Simulation summary

formula & space group & system & functional & remark & result & observed \\
\hline
alpha-WO3 & P4/ncc, tetragonal & - & MACE-MPA-0 (machine-learned potential) & - & atomic volume 14.4 A^3/atom & volume = 13.74 Å³/atom (diffraction) \\
monoclinic Sn3O4 (tin oxide) & P2_1/c, monoclinic & bromine replacing oxygen (site 1 of 2), 1 out of 16 & r²SCAN+rVV10 & - & energy of substitution 4.31 eV & - \\
monoclinic Ga7P2As2Sb3 & Cm, monoclinic & - & DFT-r2SCAN & - & unit cell dimension a 7.120 Å; lattice parameter b 4.105 Å; c-axis length 23.67 Å & - \\
hexagonal ZrIrAs (zirconium iridium arsenide) & P-6m2, hexagonal & - & PET-MAD-S 1.6 (machine-learned potential) & - & atomic volume 16.9 A^3/atom & - \\
Ca2ScPd3 intermetallic & - & thin (101)-oriented layer, slab thickness of about 10 Å, indexed in the ordered cell, Ca atoms nearest the surface replaced with Li & DFT-PBEsol & - & density of states within about 0.2 eV of the Fermi energy 0.510 states/eV per atom & - \\
tetragonal In2SnSe (indium tin selenide) & I-42d, tetragonal & (110) surface plane, 6.7 Å slab & DFT-HSE06 & - & calculated band gap 0.65 eV & - \\
LaCuO3 & R-3c & Nb substituting for Cu, 1 in 8 & DFT-HSE06 & doubtful: a missing or small moment may come from starting with too little spin, or none & density of states within about 0.4 eV of the Fermi energy 0.069 states/eV per atom & - \\
trigonal MoReS2Te2 & P3m1, trigonal & niobium replacing rhenium (site 1 of 2), 1 out of 6 & HSE06+D3(BJ) & doubtful: it includes the strain energy of another functional's geometry & energy of substitution -3.70 eV & - \\
tetragonal NaBeP (sodium beryllium phosphide) & P4/nmm, tetragonal & - & DFT-HSE06 & - & unit cell dimension a 3.751 Å; c-axis length 6.681 Å; mass density 2.225 g/cc; mean nearest-neighbour distance 2.461 Å; minimum interatomic distance 2.255 Å & - \\
monoclinic WMoS2Se2 & P2/m, monoclinic & freestanding sheet, 2-layer stack & HSE06+D3 & - & calculated minimum vertical band gap 2.132 eV & WMoS2Se2 (alloy, P63/mmc): optical gap = 1.74 eV (nanostructure, UV-Vis absorbance) \\
rhombohedral NiCuF6 (nickel copper fluoride) & R-3, rhombohedral & (11-20) surface plane, 7.3 Å slab & r²SCAN+rVV10 & doubtful & net magnetization 0.21 μB per atom & - \\
cubic BaSrCrNbO6 & F-43m, cubic & - & MACE-MPA-0 (machine-learned potential) & not the ground state & G_VRH 88.11 GPa; E_VRH 222.9 GPa; Γ-point frequency of the computational cell's topmost phonon branch 780.5 cm⁻¹; νH 0.265; longitudinal acoustic velocity (polycrystalline average) 6.884 km/s; transverse wave speed cT in a polycrystalline solid 3.892 km/s & - \\